DFT results

| Crystal | Space group | Case | Method | Remark | Calculated band gap [eV] | experimental value |
|---|---|---|---|---|---|---|
| Sr2ZrSnO6 | Fm-3m, cubic | - | HSE | - | 5.88 | - |
| NaCuBi2O2S2 | P-4m2, tetragonal | - | HSE06+D3(BJ) | - | 1.73 | - |
| As4GeS8 | F-43m, cubic | at 1.5 GPa | PBE0 | - | 2.18 | - |
| HfNbTaTiC4 | P-1, triclinic | -0.8% biaxial strain in the (100) plane | HSE12 | - | 0.00 | - |
| Ni3In | P63/mmc | -1.6% uniaxial strain along [0001] | HSEsol | - | 0.00 | unstrained Ni3In (P63/mmc): band gap = 0 eV (a metal, no gap) |
| NaBrF2 | R-3m, rhombohedral | - | rSCAN | - | 1.87 | - |
| B2PAs | P3m1, trigonal | +1.2% biaxial strain in the (0001) plane | HSE06@PBE | - | 1.65 | - |
| VPtGa | P63/mmc, hexagonal | - | r2SCAN+rVV10 | not the ground state; doubtful | 0.00 | - |
| Sr3CaO4 | Cmmm, orthorhombic | - | WC | - | 3.15 | - |
| SrLa2SnO6 | R-3, rhombohedral | - | HSE | - | 5.37 | - |
| Sc5Ge3 | P63/mcm, hexagonal | -3% biaxial strain in the (0001) plane | GGA-PBEsol | - | 0.00 | - |
| Ga6PAs2Sb3 | P1, triclinic | - | r²SCAN | - | 0.00 | - |
| Mg3Sn5 | Pmmm, orthorhombic | - | r²SCAN | - | 0.00 | - |
| CdGe5O6 | - | two-dimensional crystal | HSE | - | 2.08 | - |
| In2Al2STe3 | P3m1, trigonal | on the lattice of In2Ga2STe3 | vdW-DF-cx | - | 0.44 | - |
| CuAg5As2S8 | C2 | - | HSE | - | 1.62 | - |